* ordered TiS₀.₇₅Se₁.₂₅ (P3m1, No. 156): PBEsol (remark: doubtful: it includes the strain energy of another functional's geometry) formation energy -1.23 eV per atom
* rhombohedral MoB₂: LDA (remark: doubtful: it includes the strain energy of another functional's geometry) formation energy -0.53 eV per atom; vs measured: MoB2 (hexagonal, P6/mmm): formation enthalpy -0.332 eV/atom (298 K)
* SrPbSiGeO6 (Pmmm): PET-OMAD-S (machine-learned potential) volume 10.5 Å³ per atom
* TaPtS₄ (P2/m, No. 10): r2SCAN (remark: doubtful: it includes the strain energy of another functional's geometry) formation energy -0.69 eV per atom
* MnAl₂O₄ spinel, under biaxial strain of -2.4% in the (001) plane: r2SCAN density 4.270 g/cm³, mean distance to the nearest neighbour 1.911 Å, shortest distance from Al to its first shell of neighbours 1.897 Å, longest distance from Al to its first shell of neighbours 1.941 Å, strain normal to the (001) plane 2.853 %; vs measured: unstrained MnAl2O4 (galaxite, Fd-3m): density 4.03 g/cm³
* ordered Sn₀.₅Ge₀.₅Bi₂Te₄, sheet, uniaxial strain εyy = +2%, y in-plane and ⊥ shortest lattice vector: PBEsol lattice constant a 4.279 Å, lattice constant b 7.610 Å, mean distance to the nearest neighbour 3.011 Å, height between the outermost atoms 11.17 Å, shortest distance from Te to its first shell of neighbours 2.799 Å, longest distance from Te to its first shell of neighbours 3.312 Å
* CsMgBr₃ (P6₃/mmc, No. 194), constrained to the CsCdBr₃ lattice: PBEsol hole mass (harmonic mean over directions) 1.415 m_e
* ordered Ga₀.₁₂₅Al₀.₈₇₅As (P4̄m2, No. 115), under biaxial strain of +1% in the (001) plane: GFN1-xTB (tight binding) volume 22.1 Å³ per atom
* ordered Hf₀.₂₅Zr₀.₅Ti₀.₂₅O₂ (C222, No. 21): TPSS (remark: doubtful: it includes the strain energy of another functional's geometry) formation energy -3.39 eV per atom
* Hg₃SSeTe (P3m1, No. 156): Stillinger-Weber (force field) volume 28.7 Å³ per atom
* BaCaZr2O6 (Imm2): SevenNet-l3i5 (machine-learned potential) energy relative to the P4/mmm structure -56.15 meV/atom
* WC-type MoN: optB88-vdW lowest optical phonon at the zone centre (negative if imaginary) 465.5 cm⁻¹
* InAlO₃ (Cm, No. 8), under biaxial strain of +2% in the (010) plane: PBE0@PBE calculated smallest direct gap 4.033 eV
* ordered Hf₀.₅Ti₀.₅O₂ (Pmn2₁, No. 31): revPBE calculated band gap 2.11 eV; vs measured: Hf0.5Ti0.5O2 (orthorhombic, Pbcn): optical gap 3.42 eV (film, as deposited, indirect allowed transition, XPS Hf:Ti 0.48:0.52, optical absorption)
* AuAg₃In (R3m, No. 160): SevenNet-l3i5 (machine-learned potential) (remark: without LO-TO splitting) highest zone-center phonon 144 cm⁻¹
* Hf₃Si₅C₈ (P4̄, No. 81): PET-OMAD-S (machine-learned potential) volume 12.2 Å³ per atom
* NbTi₃Si₂Ge₂ (Pmmm, No. 47), [010] axis strained uniaxially by +0.75%: PBEsol lattice constant a 3.604 Å, lattice constant b 4.518 Å, lattice constant c 7.501 Å, density 5.954 g/cm³, mean distance to the nearest neighbour 2.593 Å, shortest distance from Si to its first shell of neighbours 2.599 Å
* ilmenite-type MnTiO₃, under biaxial strain of -3% in the (0001) plane: PET-OMat-S (machine-learned potential) volume 10.9 Å³ per atom; vs measured: unstrained MnTiO3 (R-3): volume 10.89 Å³/atom (diffraction)
* TiCu (R3̄m, No. 166): PBEsol formation energy 0.10 eV per atom; vs measured: TiCu (P4/nmm): formation enthalpy -22.2 kJ/mol, or -0.115 eV/atom (powder, calorimetry)
* ordered BiIn₀.₅Ga₀.₅O₃ (P6̄m2, No. 187): PBE lowest optical phonon at the zone centre (negative if imaginary) 43.80 cm⁻¹, mean electronic relative permittivity 5.952
* GaAs (P6₃/mmc, No. 194): GFN1-xTB (tight binding) volume 19.8 Å³ per atom; vs measured: GaAs (F-43m): volume 22.59 Å³/atom (diffraction)
* ZrSnS₂Se₂, sheet: PBEsol work function 6.15 eV
* SnGeSi8C10 (Pm), +1.8% shear strain between [001] and [010]: GFN1-xTB (tight binding) hole mass (harmonic mean over directions) 1.019 m_e, energy relative to the unstrained cell 1.189 meV/atom, shear stress 1.831 GPa
* Hf₃Ta₃Al₆C₁₀ (P3m1, No. 156), P = 10 GPa: PBE volume 11.1 Å³ per atom
* LaTaO₄ (P4̄m2, No. 115), constrained to the YTaO₄ lattice: SevenNet-0 (machine-learned potential) (remark: doubtful) lowest optical phonon at the zone centre (negative if imaginary) -76.11 cm⁻¹
* IrNiGe (Amm2): PBE formation energy -0.14 eV per atom
* Ba₂OI₂ (Ibam, No. 72), under biaxial strain of -0.75% in the (001) plane: PBE lattice constant a 7.702 Å, lattice constant b 13.93 Å, lattice constant c 6.898 Å, density 4.885 g/cm³, mean distance to the nearest neighbour 2.964 Å, shortest distance from Ba to its first shell of neighbours 2.541 Å; vs measured: Ba2OI2 (Ibam): a = 7.492, b = 13.909, c = 6.747 Å (re-indexed published powder X-ray pattern, on the paper's own axes)
* cubic perovskite BaZrO₃, P = 4 GPa: r2SCAN bulk modulus 181 GPa
* Gd₂CuGe₂O₈ (Cm, No. 8): PBE+U lattice constant a 9.726 Å, lattice constant b 15.25 Å, lattice constant c 5.203 Å, β of the conventional cell 120.2 °
* PbHf3Se8 (Cmmm), -0.75% uniaxial strain along [010]: PBEsol longest distance from Hf to its first shell of neighbours 2.708 Å, mean transverse strain 0.157 %
* Al₃AgSn (Cm, No. 8): PET-OMat-S (machine-learned potential) formation energy 0.08 eV per atom
* PbV₂SnO₆ (Fm3̄m, No. 225): LDA density of states within about 0.2 eV of the Fermi level 0.349 states/eV per atom, spin polarisation near the Fermi level 9.73 %, largest spin moment on one atom 0.313 μB